With MS2, we obtain for A15 Nb3Pb a formation energy per atom of 0.01 eV/atom. Experimentally, Nb3Pb (Pm-3n) has a formation enthalpy of -41.6 kJ/mol (high-temperature direct synthesis calorimetry).
With LAK, we obtain for cubic rubidium borohydride (space group F-43m) a formation energy per atom of -0.49 eV/atom. Experiment gives RbBH4 (Fm-3m) a formation enthalpy of -246 kJ/mol, or -0.425 eV/atom (298 K).
Calculations on cubic calcium zirconate (space group Pm-3m) with optB86b-vdW yield a formation energy per atom of -3.32 eV/atom. As measured, CaZrO3 (Pnma) has a formation enthalpy of -1776 kJ/mol (powder, 298.15 K, hydrofluoric acid solution calorimetry).
Calculations on rocksalt rubidium iodide with PET-OMat (a learned potential that was trained on PBE), at its own relaxed structure and not DFT's yield a formation energy per atom of -1.51 eV/atom. Experiment gives it a formation enthalpy of -334 kJ/mol (cubic, 298 K).
Calculations on pyrochlore ytterbium titanate with r2SCAN+D4 yield a formation energy per atom of -3.50 eV/atom.
With AM05, we obtain for antifluorite potassium telluride a formation energy per atom of -0.99 eV/atom.
Calculations on B2 cobalt aluminide (space group Pm-3m) with BEEF-vdW, with its ensemble's spread yield a formation energy per atom of -0.58 eV/atom. As measured, CoAl (Pm-3m) has a formation enthalpy of -110.5 kJ/mol, or -0.5726 eV/atom (cubic, 298 K).
With SCAN, we obtain for rocksalt uranium monoxide a formation energy per atom of -2.22 eV/atom.